Calculated properties

VMnGe in P-62m was studied in r²SCAN, where its maximum local moment m_max equals 3.40 Bohr magnetons, its saturation magnetic polarisation Js equals 0.44 T and its absolute value of the spin polarization at EF equals 59 %.
Within HSE, orthorhombic MnFe₂O₄ in Imma, No. 74 is found to have an average volume per atom of 10.9 Å3/atom. In the lab, MnFe2O4 (Fd-3m) shows a volume of 10.96 Å³/atom (diffraction).
monoclinic UTa₄C₅ in C2/m, No. 12 was studied in r²SCAN, where its net magnetization equals 0.00 Bohr magnetons per atom.
Within r2SCAN+rVV10, KRuO4 in I41/a is found to have an average volume per atom of 16.2 Å3/atom. When it is measured, the volume is 17.03 Å³/atom (diffraction).
SnVO3 in P4mm was studied in r2SCAN+rVV10, where its net magnetization equals 0.00 Bohr magnetons per atom.
orthorhombic Cs₂NaFe₃As₄ in Ibam, No. 72 was studied in r²SCAN, where its maximum local moment m_max equals 3.03 Bohr magnetons, its saturation magnetic polarisation Js equals 0.00 T and its energy by which FM order is favored over the best competing order equals -346 meV per magnetic atom.
monoclinic LaNiReO₆ in P2₁/m, No. 11 was studied in GGA-PBEsol, where its heat of formation equals -2.03 eV per atom.
orthorhombic Na₅Mn₆Sb₄As₂ in Cmm2, No. 35 was studied in r²SCAN, where its heat of formation equals -0.50 eV per atom.
orthorhombic NbFeP in Pnma, No. 62 was studied in GGA-PBE, where its average volume per atom equals 12.8 Å3/atom.
Within HSE, K2PtI4 in P4/mmm is found to have a calculated direct band gap of 2.31 eV.
Within r2SCAN+rVV10, orthorhombic Hf₂(CN₂)N₂ in Immm, No. 71 is found to have a heat of formation of -1.32 eV per atom.
Within r²SCAN, tetragonal CaPt₂Ge₂ in P4/nmm, No. 129 is found to have a heat of formation of -0.80 eV per atom.